First-principles data

## monoclinic Li2CO3
BEEF-vdW results
volume: 10.2 Å³/atom
expt.: volume 9.74 Å³/atom (diffraction)

## CsGdZnTe3 in #63
r²SCAN results
volume: 37.4 Å³/atom
expt.: volume 35.98 Å³/atom (153 K, diffraction)

## B1 RbCl
optB86b-vdW results
volume: 35.2 Å³/atom
expt.: volume 35.63 Å³/atom (diffraction)

## Pd2In3 in P-3m1
PET-MAD (a learned potential that was trained on r2SCAN), at its own relaxed structure and not DFT's results
volume: 19.9 Å³/atom

## marcasite-type FeSe2
revPBE results
volume: 16.9 Å³/atom
expt.: volume 16.48 Å³/atom (50 K, diffraction)

## Ni2NbAl in Fm-3m
vdW-DF-cx results
volume: 13.1 Å³/atom

## CuF in #216
r2SCAN-L results
volume: 13.8 Å³/atom

## Cs2Hg6S7 in #102
B3LYP results
volume: 30.4 Å³/atom
expt.: volume 27.62 Å³/atom (215 K, diffraction)

## CaCl2-type CaBr2 in #58
LAK results
volume: 33.0 Å³/atom
expt.: volume 32.74 Å³/atom (diffraction)

## CsCdInTe3 in C2/c
HSE results
volume: 41.5 Å³/atom
expt.: volume 39.58 Å³/atom (293 K, diffraction)

## Tl4Nb2S11 in #2
OFR2 results
volume: 25.5 Å³/atom
expt.: volume 25.44 Å³/atom (diffraction)

## CrCl2 in #58
HSE06+D3 results
remark: D3 may have made this false
volume: 21.8 Å³/atom
expt.: volume 23.00 Å³/atom (diffraction)